Simulation summary

PdCo (R-3m), -2.25% biaxial strain in the (0001) plane, other dimensions held; r2SCAN (remark: not the ground state); net magnetization 0.00 μB/atom; vs measured: unstrained PdCo (Fm-3m): saturation moment per atom = 1.16 μB (extrapolated to 0 K and infinite field, magnetic induction)
VMoN2 (P-6m2), +1% uniaxial strain along [11-20]; PBE; theoretical band-gap energy 0.00 eV
ZrSnSe4 (P2/m); SCAN; mean density of states in a window of roughly ±0.2 eV centred on EF 0.191 states/eV per atom
GeNiPd (P6_3/mmc, hexagonal); PBE; mean density of states in a window of roughly ±0.2 eV centred on EF 0.598 states/eV per atom
AuAlPCl (R3m); rev-vdW-DF2; mean density of states in a window of roughly ±0.2 eV centred on EF 0.255 states/eV per atom; Fermi-surface average of vF 4.481 10⁵ m/s
FeMnSb (P-62m, hexagonal), on the lattice of MnFeAs; SCAN; mean density of states in a window of roughly ±0.2 eV centred on EF 0.294 states/eV per atom; spin polarization near EF -1.22 %; max. atomic spin moment ms 3.171 Bohr magnetons
hafnium silicate (P-3m1, trigonal); PBE; mean atomic volume 22.7 Å3/atom; vs measured: HfSiO4 (I41/amd): volume = 10.73 Å³/atom (diffraction)
Hf2O8VW (C2/m, monoclinic), -2% biaxial strain in the (001) plane; PBE; net magnetization 0.25 μB/atom
rock-salt zirconium carbide; PBEsol; mean atomic volume 12.7 Å3/atom; vs measured: volume = 12.98 Å³/atom (298 K, diffraction)
hcp magnesium, -1% biaxial strain in the (0001) plane; PBEsol; frequency of the lowest Γ-point optical mode (negative values denote imaginary frequencies) 129.5 1/cm
Li2NbNi3O8 (P6_3mc, hexagonal); PBE; mean atomic volume 10.0 Å3/atom
GaLuO3 (R-3, rhombohedral); SevenNet-0 (machine-learned potential); single-crystal elastic constant C44 67.96 GPa; VRH Poisson's ratio 0.341; vL (polycrystal) 5.631 km s⁻¹; speed of sound (shear waves, polycrystal) 2.769 km s⁻¹; θD from elastic constants 406.5 K
3C-SiC (F-43m), at 12 GPa; PBEsol (remark: without LO-TO splitting); ω_max(Γ) 834 1/cm; vs measured: SiC (3C (zinc blende), F-43m) at ambient pressure: highest zone-centre phonon = 797.5 cm⁻¹ (292 K, FTIR reflectance)
Ga3NPSb (Imm2, orthorhombic); PBE+D4; ΔEf -0.08 eV/atom
R8 silicon, -1% biaxial strain in the (0001) plane; SCC-DFTB (tight binding) (remark: without LO-TO splitting); ω_max(Γ) 492 1/cm; vs measured: unstrained Si (diamond cubic, Fd-3m): highest zone-centre phonon = 520 cm⁻¹ (single crystal, micro-Raman)
Al3As5Ga3Sb (P3m1, trigonal), +1% biaxial strain in the (0001) plane; HSE06; theoretical lowest direct band-gap energy E_dir 0.625 eV